Calculated properties

NbWS$_4$ [No. 187] was studied in rVV10 (remark: doubtful), where its density of states N(E) averaged over approximately E$_F$ ± 0.4 eV equals 0.374 states/eV per atom.
Within DFT-PBE, the (110) facet of RuIrNiCu [No. 25] (6.5 Å thick) is found to have a calculated E$_{gap}$ of 0.00 eV.
Within LDA (VWN), the (10-10) surface of hcp Co [P63/mmc] (12.8 Å film) is found to have a calculated E$_{gap}$ of 0.00 eV. Measurements on bulk Co (P63/mmc) find a band gap of 0 eV (a metal, no gap).
Within DFT-PBEsol, a film with its surfaces parallel to the (001) planes of Fe$_4$Ni (~7 Å thick, outermost Fe replaced by Mn) (remark: doubtful) is found to have a WF of 4.58 eV.
The (001) surface of GeO2 [P43212] (9.1 Å film) was studied in SevenNet-l3i5 (machine-learned potential), where its specific surface energy equals 1.36 J m⁻².
A neutral Ge-on-Co antisite in MnCo$_2$Ge [No. 225] (32-atom supercell, elemental reference states) was studied in PET-OMat-S (machine-learned potential), where its formation enthalpy equals 2.32 eV.
Within PET-OMat-S+D3(BJ) (machine-learned potential), cubic CsSnBr$_3$ is found to have a volume per atom of 39.5 Å3/atom.
MgGeN$_2$ [No. 156] was studied in DFT-PBEsol, where its bulk elastic modulus equals 140 GPa.
Within r2SCAN+rVV10, In6Se5S [Cm] is found to have a ΔH$_f$ of -0.67 eV atom⁻¹.
A neutral Sc monovacancy (site 3 of 3) in Y$_2$Sc$_3$InN$_6$ [No. 6] (periodic cell with 36 atoms) was studied in DFT-r2SCAN (remark: doubtful: the moment doesn't fit the electron count, so bands are partly filled on this k-mesh), where its total magnetic moment per cell equals 1.96 μ_B and its largest local spin magnetic moment μ$_{spin}$ equals 0.229 μ_B.
A neutral In-on-Sc antisite (site 3 of 3) in ScInN2 [Pmm2] (24-atom cell, from the pure elements) was studied in DFT-PBEsol, where its formation enthalpy equals 4.19 eV.
A neutral Al monovacancy in NiAl [No. 166] (biaxial ε$_∥$ = +1.6% in (0001) ({111} in cubic indices), 32 atoms/cell, Al-rich chemical potentials) was studied in MACE-MPA-0 (machine-learned potential), where its formation enthalpy equals 1.83 eV.
A neutral C monovacancy in calcite-type CoCO$_3$ (periodic cell with 40 atoms) was studied in DFT-r2SCAN (remark: doubtful: the moment doesn't fit the electron count, so bands are partly filled on this k-mesh), where its total magnetic moment per cell equals 0.992 μ_B and its largest local spin magnetic moment μ$_{spin}$ equals 2.619 μ_B.
Within DFT-PBEsol, an In-on-Ta substitution (site 2 of 4) in TaSiC$_2$ [No. 156] (25% In doping) is found to have a density of states N(E) averaged over approximately E$_F$ ± 0.4 eV of 0.249 states/eV per atom.
Within PET-MAD-S 1.6+D3(BJ) (machine-learned potential), a neutral Se monovacancy (site 1 of 2) in Ga$_2$SeS [No. 156] (32-atom supercell, elemental reference states) is found to have a formation enthalpy of 3.17 eV.
Within revTPSS, B1 PbS is found to have a calculated minimum vertical band gap of 0.417 eV. Measurements on PbS (Fm-3m) find a smallest direct gap of 0.41 eV (rocksalt, 300 K, direct).